DFT results

LaNbO4 (Cmc21) by r²SCAN → average volume per atom 13.7 Å³/atom; vs measured: LaNbO4 (C2/c): volume 13.85 Å³/atom (diffraction)
Sr3P2 (C2/m) by PET-OMat-S (machine-learned potential) → θD from the mean sound velocity 238.2 K
Fe1 Ga1 Ir1 Sc1 (F-43m, cubic) by PBEsol+DMFT → largest lasting magnetic moment of any d shell in the paramagnetic regime 1.302 μ_B, largest instantaneous d-shell magnetic moment 2.061 μ_B, mass enhancement m*/m 2.141
Al1 Fe1 Ni1 Ti1 (F-43m, cubic), +3% isotropic strain within the (001) plane by PET-OMat-S (machine-learned potential) → E(ε) − E(0) 12.69 meV/atom, direction-averaged in-plane stress σip (positive for tension) 6.117 GPa
Cd1 O1 Te2 Zn2 (Imm2, orthorhombic) by r²SCAN → average volume per atom 23.4 Å³/atom
Al1 B2 N3 (Imm2, orthorhombic), external pressure of 4 GPa by r²SCAN → computed minimum direct energy gap 3.927 eV
Nb1 Ta5 Te6 (P-62m, hexagonal) by r²SCAN → crystal density 11.38 g/cm^3, mean nearest-neighbour distance 2.804 Å, length of lattice vector a 6.351 Å, lattice constant c 7.367 Å, average distance between Nb and its 6 nearest neighbours 2.811 Å, average distance between Ta and its 6 nearest neighbours 2.805 Å
TaRu3 (P63/mmc) by PBEsol → density of states N(E) averaged over approximately EF ± 0.2 eV 1.222 states/eV per atom
Au2 Cu1 Hf1 (P4/mmm, tetragonal) by mBEEF → density of states N(E) averaged over approximately EF ± 0.2 eV 0.653 states/eV per atom, average band velocity magnitude at EF 4.809 10⁵ m/s
Ge2 La1 (R-3m, rhombohedral) by SCAN → average volume per atom 25.2 Å³/atom
magnetite (Fe3O4), under uniaxial strain of +3% in the [001] direction by r2SCAN+rVV10 → average volume per atom 10.8 Å³/atom; vs measured: unstrained Fe3O4 (Fd-3m): volume 10.53 Å³/atom (8 K, diffraction)
O2 Sr1 Zn1 (R-3m, rhombohedral) by r²SCAN → hole effective mass (harmonic mean over directions) 1.381 m_e
Cd4 S6 Se1 Zn3 (R3m, rhombohedral) by Stillinger-Weber (force field) → VRH shear modulus G 37.88 GPa, modulus of elasticity (Hill average) 97.06 GPa, elastic stiffness coefficient c11 130.0 GPa, elastic stiffness coefficient c12 47.67 GPa, elastic stiffness coefficient c13 44.68 GPa, elastic stiffness coefficient c33 131.5 GPa
LaAuO2 (R-3m), at 4 GPa by PBEsol (remark: without LO-TO splitting) → highest phonon wavenumber at q = 0 (without LO–TO splitting) 664 cm^-1
Cd2 Ga1 Na1 Se4 (I-42m, tetragonal) by HSE06 → computed bandgap 2.01 eV
Co5 Ti1 (Cmmm, orthorhombic) by r²SCAN (remark: doubtful) → length of lattice vector a 3.486 Å, lattice parameter b 10.99 Å, lattice constant c 3.572 Å, crystal density 8.309 g/cm^3, mean nearest-neighbour distance 2.442 Å, average distance between Ti and its 12 nearest neighbours 2.567 Å